First-principles data

marcasite-type As2Ru, (010) surface plane, 15.4 Å film
functional: hybrid DFT (HSE06)
remark: doubtful: the step to a band edge, which was taken from another method's bands, may not hold here
theoretical smallest direct gap: 0.977 eV

NiSi, (100) film, about 10 Å thick, with Ge for the outermost Si
functional: RPBE
density of states within about 0.2 eV of the Fermi level: 0.422 states/eV per atom

rhombohedral Ca3O5Si [R3m], N substituting for O (N_O) (site 1 of 9), 1 in 15
functional: DFT (r2SCAN)
remark: doubtful: it includes the strain energy of another functional's geometry
substitution energy: 5.75 eV

TiWCP [R3m]
functional: DFT (r2SCAN)
theoretical band gap: 0.00 eV

BiNaSSe [R3m], (11-20) surface plane, 4.1 Å film
functional: DFT (PBEsol)
surface energy: 0.32 J/m²

AgNaO8Re2 [I-4]
functional: SevenNet-0 (machine-learned potential)
transverse speed of sound in a polycrystal: 1.212 km/s
elastic Debye temperature: 165.1 K

Sb2Ti [I4/mcm], (101) surface plane, 4.3 Å film
functional: DFT (LDA)
work function: 4.77 eV

BiSb3SeTe5 [Cm], neutral Li at an interstitial site (Li_i), 30-atom cell, from the pure elements
functional: DFT (PBE)
remark: doubtful: it includes the strain energy of another functional's geometry
formation energy: -0.54 eV

ordered In0.5Ga0.5Se, neutral Ga vacancy defect (Vac_Ga) in a sheet, 48-atom cell
functional: DFT (PBEsol)
remark: doubtful
net spin moment of the cell: 0.992 μB

ordered SnSe0.5Te0.5 [R-3m], (11-20) surface plane, 6.5 Å film
functional: DFT (PBEsol)
mean distance to the nearest neighbour: 2.933 Å
distance between the film's outermost nuclei: 4.297 Å
shortest distance between two atoms: 2.868 Å

ZB AsGa, (110) surface plane, 12.2 Å film
functional: r2SCAN+D3(BJ)+SOC
theoretical smallest direct gap: 1.168 eV
lab value: bulk AsGa (F-43m): band gap = 1.43 eV (bulk)

KBiS2, (11-20) film, about 10 Å thick
functional: DFT (LDA)
electron affinity: 3.47 eV

KNi2Se2 [I4/mmm], (100) surface plane, 3.9 Å film
functional: DFT (PBEsol)
work function: 4.42 eV

Bi2Ca [Cmcm], (110) surface plane, 9.1 Å film
functional: DFT (PBE)
remark: doubtful: it includes the strain energy of another functional's geometry
surface energy: 0.50 J/m²

Zintl phase NaTl
functional: PET-OMat-S (machine-learned potential)
volume: 28.0 Å³ per atom
lab value: volume = 25.97 Å³/atom (diffraction)

rutile TiO2 [P42/mnm]
functional: PBEsol0
theoretical band gap: 4.10 eV
lab value: band gap = 3.1 eV (rutile)